Computed values

When Co9S8 (Fm-3m) is measured, the volume is 14.39 Å³/atom (diffraction). According to r²SCAN+rVV10, Co9S8 (nonacobalt octasulfide) (space group No. 225) has a volume of 13 Å³/atom. At the r²SCAN+U level, Ba4ZnNi2O9 (space group P321) shows an E_form of -2.1 eV atom⁻¹. At the r²SCAN+rVV10 level, Na2GeS3 (space group P21/c) shows a volume of 23 Å³/atom. According to r2SCAN, Sc2Ni9Ir (space group No. 187) has a B_0 of 183 GPa. Experiment gives Ba2Si3O8 (P21/c) a density of 3.93 g/cm³. According to r2SCAN, Ba2Si3O8 (dibarium trisilicate) (space group No. 14) has a density of 3.93 g cm⁻³ and a cohesive energy per atom of 6.33 eV atom⁻¹. At the r2SCAN level, TaMo (space group No. 221) shows a B_0 of 242 GPa. According to HSE06, KAgGa2O4 (space group No. 7) has a calculated min. direct gap of 3.19 eV, a bandgap calculated with spin–orbit coupling (SOC) of 2.87 eV, a density of 4.96 g cm⁻³ and a decomposition energy (negative if stable) of 36 meV per atom. According to an estimate of Ce³⁺'s light (r²SCAN+U ΔSCF and a learned potential's force constants, scaled to measurement), BaGdO2F (space group No. 74) has an estimated E_em (Ce³⁺, 5d→4f) of 2.65 eV. According to r2SCAN, CsSrHf6N9 (space group P312) has a density of 9.29 g cm⁻³, a decomposition energy (negative if stable) of 39 meV per atom and a cohesive energy per atom of 6.59 eV atom⁻¹. At the optB86b-vdW level, Ge2S3 (space group No. 148) shows a net magnetization of 0.0 μ_B/atom. At the r²SCAN+rVV10 level, La3Ga2Se7 (space group No. 143) shows an E_form of -1.7 eV atom⁻¹. According to r²SCAN+rVV10, Sr5Pt4Sb4Cl2 (space group No. 166) has a shear modulus of elasticity of 23 GPa and an elastic modulus of 60 GPa. According to RPBE, the (001) surface of Hf3NbGaGe7 (space group Imm2) has a ΔE_H (RPBE) of 0.06 eV. According to r2SCAN, the (110) face of CuHgSiPS2 (space group No. 12) has a surface energy per unit area of 0.1 J m⁻². At the r²SCAN+D4 level, Lu6Y4Te15 (space group No. 12) shows a volume of 34 Å³/atom. At the r2SCAN level, the (101) face of Nd7ThRu8O24 (space group No. 6) shows a surface energy per unit area of 1.5 J m⁻².